| Compound | Space group | Case | Functional | Remark | Result | expt. |
|---|---|---|---|---|---|---|
| monoclinic ordered Hf0.5Ti0.5S2 | P2/m | 2D form, number of layers: 1 | DFT-LDA | - | hole conductivity effective mass (directional harmonic mean) 0.173 m_e | - |
| rhombohedral CuLiHBr | R3m | (11-20) surface, 7.5 Å slab | DFT (PBEsol) | doubtful: it includes the strain energy of another functional's geometry | surface energy per unit area 0.2 J/m2 | - |
| Bi2Te3 | R-3m | sheet, 2 layers | rev-vdW-DF2 | - | calculated VBM–CBM gap 0.5 eV | Bi2Te3 (rhombohedral tetradymite, R-3m): band gap 0.14 eV (film, 10 layers, 300 K, ARPES) |
| hexagonal Sr2Na2CS | P-6 | neutral native carbon interstitial (C(i)), 36-atom supercell | DFT (PBE) | - | calculated HOMO-LUMO gap 0.000 eV | - |